Computed values

* Na2TiWN4 [I-4]: MS-PBEl (remark: doubtful) mean electron mass 1.10 m_e
* FeNi2Se4 [C2/m], spiral order, spins rotating in 120° steps: LDA calculated band gap 0.00 eV; vs expt.: FeNi2Se4 (C2/m): band gap = 0 eV (metallic, no gap)
* BaO6Br2 [C2/c]: r²SCAN bulk modulus 22 GPa
* In2GaSe2S [P3m1], under 1.5 GPa pressure: HSE06+D3 volume 25.8 Å³/atom
* CoCu [P-3m1]: EAM (force field) lowest optical phonon at the zone centre (negative if imaginary) 64.54 cm⁻¹
* InB2N3 [P6_3/m]: vdW-DF2 (remark: doubtful: it relaxed to a cell whose proportions differ from the given one's by over 8%) hole mass (harmonic mean over directions) 1.486 m_e
* HfTi3O8 [P422], lattice fixed to that of HfZr3O8: HSE06 mean distance to the nearest neighbour 1.957 Å, mean distance from the Ti site to its first shell of neighbours 2.051 Å
* HfMo3C2N2 [C2/m]: LDA (remark: doubtful: it includes the strain energy of another functional's geometry) energy of formation -0.77 eV/atom
* CrAgNi2 [F222]: r²SCAN net moment 0.00 μB/atom
* hcp Nb: TM density of states within about 0.2 eV of the Fermi level 1.373 states/eV per atom, mean Fermi velocity 4.726 10⁵ m/s, energy relative to the bcc structure 308.3 meV/atom
* Heusler Co2MnGa: r²SCAN (remark: doubtful) density of states within about 0.2 eV of the Fermi level 0.690 states/eV per atom, spin polarisation near the Fermi level 12.96 %
* Hg2Zn3S4Se [I-4m2]: PET-MAD-S 1.6 (machine-learned potential) shear modulus (Hill average) 22.25 GPa, Young's modulus (Hill average) 59.79 GPa, elastic constant C11 99.82 GPa, elastic constant C12 33.82 GPa, elastic constant C13 55.20 GPa, elastic constant C33 85.30 GPa
* TiNiAl6 [C2]: r²SCAN shortest distance from Al to its first shell of neighbours 2.627 Å, longest distance from Al to its first shell of neighbours 2.864 Å
* TiHg [P4/nmm]: MN15-L net moment 1.12 μB/atom
* CeFeGa2 [Cmcm]: MS0 (remark: doubtful: it relaxed to a cell whose proportions differ from the given one's by over 8%) density of states within about 0.2 eV of the Fermi level 0.880 states/eV per atom
* InPSTe2 [Imm2], under 2 GPa pressure: SCAN density of states within about 0.2 eV of the Fermi level 0.366 states/eV per atom